Calculated properties

[SevenNet-0+D3(BJ) (machine-learned potential)] monoclinic ordered Rb0.4K0.6Cl (C2/m, #12), +2% biaxial strain in the (001) plane: E(ε) − E(0) = 2.151 meV per atom, average of the two in-plane principal stresses (tension taken as positive) = 0.598 GPa
[SevenNet-l3i5 (machine-learned potential)] trigonal Ag3Bi2SbS6 (P-3m1, #164): elastic stiffness constant C44 = 11.38 GPa, Poisson's ratio (Voigt–Reuss–Hill average) = 0.389, polycrystalline longitudinal elastic wave velocity v_l = 3.515 km s⁻¹, shear sound speed (polycrystalline) = 1.498 km s⁻¹, elastic-constant Debye temperature T_D = 179.2 K
[PET-OMAD-S+D3(BJ) (machine-learned potential)] AgAlCl2Br2 (Cm): B_0 = 26 GPa
[revTPSS] trigonal WNb3S7Se (P3m1, #156), +0.5% biaxial strain in the (0001) plane (remark: doubtful): density of states within about 0.4 eV of the Fermi energy = 0.526 states/eV per atom
[EAM (force field)] monoclinic ordered W0.5Mo0.5 (P21/m, #11): V/N = 16 A^3/atom
[DFT (LDA)] rhombohedral ordered ZnS0.4Se0.4Te0.2 (R3m, #160): theoretical E_g^dir = 0.348 eV
[DFT-PBEsol] Ga7P4As3 (R3): a-axis lattice constant = 10.35 Å, c lattice constant = 9.579 Å, D_calc = 4.695 g/cm3, mean NN distance = 2.375 Å, smallest first-neighbour distance of phosphorus = 2.357 Å, d_max from P to its first coordination shell = 2.374 Å
[MACE-MPA-0 (machine-learned potential)] cubic caesium hexachlorogermanate (Cs2GeCl6) (Fm-3m, #225): V/N = 33 A^3/atom; vs measured: volume 29.56 Å³/atom (diffraction)
[DFT (LDA)] 6H-carborundum (P63mc, #186): E_f = -0.3 eV/atom; vs measured: formation enthalpy -65.2 kJ/mol (6H, 298 K)
[PET-OMat-S (machine-learned potential)] monoclinic CaHfNi4Si4 (C2/m, #12), +1% uniaxial strain along [100]: E(ε) − E(0) = 0.675 meV per atom, uniaxial tensile stress (negative in compression) = 1.518 GPa
[MACE-MPA-0 (machine-learned potential)] rhombohedral Y3LuO6 (R3, #146), +1.2% biaxial strain in the (0001) plane: V/N = 15 A^3/atom
[DFT-PBE] Zr2CO (Fd-3m): E_f = -1.8 eV/atom
[DFT-PBE] trigonal ScLuO3 (P3m1, #156), +3.6% biaxial strain in the (0001) plane: V/N = 12 A^3/atom
[PBE+D3(BJ)] hexagonal ordered Ge0.5Si0.5C (P-6m2, #187), +1.5% biaxial strain in the (0001) plane: V/N = 15 A^3/atom
[DFT-r2SCAN] hexagonal Gd2O3 (P-3m1), -4.5% uniaxial strain along [1-100]: net magnetization = 2.8 μB/atom
[PET-OMAD-S (machine-learned potential)] rhombohedral In2NP (R3m, #160): V/N = 20 A^3/atom
[DFT-PBE] monoclinic Ag11CuSn4 (Pm, #6), -2% biaxial strain in the (001) plane: d_max from Ag to its first coordination shell = 3.223 Å, out-of-plane strain normal to (001) = 2.812 %
[PET-MAD-S 1.6 (machine-learned potential)] rhombohedral CdPtAs2 (R3m, #160): wavenumber of the lowest-lying optical phonon at the Brillouin zone centre (negative if imaginary) = 31.30 1/cm
[DFT-PBE] trigonal ordered In0.5Ga0.5P (P3m1, #156), +1.6% biaxial strain in the (0001) plane, other dimensions held: E(ε) − E(0) = 5.544 meV per atom, average of the two in-plane principal stresses (tension taken as positive) = 2.358 GPa
[DFT (LDA)] trigonal GeBiGa3Te7 (P3m1, #156) (remark: doubtful: the average over energy may be far from the value at the Fermi level itself, and can even change the other way): density of states within about 0.4 eV of the Fermi energy = 0.367 states/eV per atom
[vdW-DF-cx] monoclinic Sr2HfRuO6 (C2/m, #12), +3% biaxial strain in the (001) plane: density of states within about 0.2 eV of the Fermi energy = 0.293 states/eV per atom, near-E_F spin polarization = -94.14 %, highest spin moment of any atom = 1.380 μB
[MACE-MPA-0 (machine-learned potential)] orthorhombic GaAl2BN4 (Pmm2, #25): V/N = 10 A^3/atom
[DFT (LDA)] SbNbS4 (P-6m2), +1% biaxial strain in the (0001) plane: theoretical bandgap = 0.0 eV
[DFT (LDA)] monoclinic PtNi3Si4 (Pm, #6): theoretical bandgap = 0.0 eV
[DFT (LDA)] orthorhombic Pb3ZrTi2O9 (Pmm2, #25), +0.75% uniaxial strain along [100]: theoretical bandgap = 1.9 eV
[GLLB-SC] HfCl4 (P2/c): theoretical bandgap = 6.3 eV
[rev-vdW-DF2] BiSb3SeTe5 (Cm), -2% biaxial strain in the (001) plane (remark: doubtful: it relaxed to a cell whose proportions differ from the given one's by over 8%): V/N = 32 A^3/atom
[PET-OMat-S+D3(BJ) (machine-learned potential)] monoclinic CsReN2F2 (C2/c, #15), +2% uniaxial strain along [100]: V/N = 19 A^3/atom
[DFT-PBE] orthorhombic ditantalum pentoxide (Ta2O5) (Pmmn, #59), -0.75% biaxial strain in the (100) plane: electron band mass = 0.42 m_0
[DFT-PBEsol] monoclinic Au2Ag3In5Sn2 (Cm, #8): V/N = 22 A^3/atom
[DFT-r2SCAN] trigonal ordered Hg0.25Cd0.75S0.5Se0.5 (P3m1, #156), -1% biaxial strain in the (0001) plane: theoretical E_g^dir = 0.623 eV
[PW91] cubic BaFeO3 (Pm-3m, #221): net magnetization = 0.7 μB/atom; vs measured: saturation moment per atom 0.7 μB (cubic perovskite, powder, in a saturating field, magnetisation)